Calculated properties

Experiment gives MnS (F-43m) a volume of 21.95 Å³/atom (diffraction). With DFT-r2SCAN, we obtain for MnS in Ibam a cell volume per atom of 21.9 Å3/atom.
Calculations on YRuClO₆ in Pc with r2SCAN+rVV10 yield a volumetric mass density of 4.07 g/cm³, a formation energy ΔEcp relative to the most competing phases of 74 meV per atom, an E_coh per atom of 4.80 eV/atom and a DOS at the Fermi level of 0.13 per eV per atom.
With HSE06+D3, we obtain for La₂Co₂S₅ in Pnma a computed Eg of 2.00 eV.
Calculations on RuIrO3 in Pm with DFT-r2SCAN yield a cell volume per atom of 11.0 Å3/atom.
Calculations on YInW₂N₆ in I4̄m2 with DFT-r2SCAN yield a volumetric mass density of 7.68 g/cm³, a formation energy ΔEcp relative to the most competing phases of 120 meV per atom, an E_coh per atom of 5.77 eV/atom and a DOS at the Fermi level of 0.08 per eV per atom.
With DFT-r2SCAN, we obtain for Sc₃RhB₂ in Cm a net spin moment of 0.00 μB per atom.
Calculations on NiAl₃O₆ in P1 with r2SCAN+U yield a computed direct band gap of 0.84 eV.
Calculations on Fe11Si5 in Pm-3m with DFT-r2SCAN yield a cell volume per atom of 10.6 Å3/atom.
With r2SCAN+rVV10, we obtain for Sr₃PtTe₄ in C2/m a volumetric mass density of 5.95 g/cm³, a formation energy ΔEcp relative to the most competing phases of 38 meV per atom, an E_coh per atom of 4.33 eV/atom and a DOS at the Fermi level of 0.14 per eV per atom.
Calculations on Ru₂VO₇ in P1̄ with r2SCAN+rVV10 yield a formation energy per atom of -1.59 eV/atom.
Calculations on InC₂ in P2₁/m with r2SCAN+rVV10 yield a cell volume per atom of 14.6 Å3/atom.
Calculations on CuBe2GaSe4 in I-4 with DFT-r2SCAN yield a formation energy per atom of -0.74 eV/atom.
With r2SCAN+rVV10, we obtain for RuTeSe₅ in P1̄ (spin-unpolarized) a volumetric mass density of 6.26 g/cm³, an E_coh per atom of 3.33 eV/atom and a DOS at the Fermi level of 0.338 per eV per atom.
With DFT-r2SCAN, we obtain for Ti₃CrC in C2 a formation energy per atom of -0.39 eV/atom.
With r2SCAN+DMFT at 600 K with a fixed double counting, we obtain for Fe₂Pt₃Si in C2/m (double counting: fixed, bands: r2scan, kelvin: 600) a magnetic-ion character at the poorer band edge in DMFT, set to 0 if gapless or if a wide band determines the gap of 0.00 % and a mean persistent Fe moment (DMFT) of 2.53 μB.
Calculations on Ti7Ru6Os3Sb4 in R3m with DFT-r2SCAN yield a net spin moment of 0.00 μB per atom.
With DFT-r2SCAN, we obtain for ZrTi2CdC2 in P63/mmc a net spin moment of 0.00 μB per atom.
Calculations on P₄O₉ (100) in P2₁/m with r2SCAN+rVV10 yield an ionization energy of 7.57 eV.
With DFT-r2SCAN, we obtain for KBe₄P₃ in P4̄3m a bulk modulus B0 of 67 GPa.
Calculations on Zr2Nb6Mn9Si2 in P-6m2 with DFT-r2SCAN yield a formation energy per atom of -0.22 eV/atom.
With r2SCAN+D4, we obtain for GeSb₄Te₄ in P3̄m1 a cell volume per atom of 31.8 Å3/atom.
With r2SCAN+rVV10, we obtain for Ag₂RhSiSe₅ in C2/m a volumetric mass density of 5.95 g/cm³, a formation energy ΔEcp relative to the most competing phases of 44 meV per atom and an E_coh per atom of 3.74 eV/atom.
With DFT-r2SCAN, we obtain for rock-salt HfN in Fm-3m a net spin moment of 0.00 μB per atom.
Calculations on Cr2Mn2Ir3Pt in P-4m2 with DFT-r2SCAN yield a net spin moment of 0.21 μB per atom.
Calculations on AlSnN in P-3m1 with r2SCAN+rVV10 yield a formation energy per atom of -0.61 eV/atom.
With r2SCAN+rVV10, we obtain for Ta₁₀Si₃ in Fmmm (spin-unpolarized) a cell volume per atom of 16.7 Å3/atom.
With DFT-r2SCAN, we obtain for SrCrSnAs₂ in R3m a net spin moment of 0.80 μB per atom.
With DFT-r2SCAN, we obtain for Mg₃Mn₂Ge₂Te₇ in P3m1 a maximum on-site magnetic moment of 4.37 μB, a saturation magnetisation μ_0M_s of 0.00 T and an energy by which FM order is favored over the best competing order of -81 meV per magnetic atom.
With DFT-HSE06, we obtain for Ca₂Fe₂TaN₅ in C2 a formation energy per atom of -0.84 eV/atom.
With a fit to the RPA's screening (on r2SCAN's bands), we obtain for Tl₄Ag₂Hg₅Te₈ in P1̄ an inverse screening length of 1.17 Å⁻¹.
Calculations on Ta₂AsTe₂ in R3̄m with DFT-PBEsol yield a shear modulus μ of 16 GPa and a Young's modulus (Y) of 43 GPa.
Calculations on NaBaTaTcO₆ in F4̄3m with DFT-HSE06 yield a Young's modulus E from the HSE06 hybrid functional of 293 GPa, a shear modulus calculated with the HSE06 hybrid functional of 117 GPa and a bulk modulus B of 198 GPa.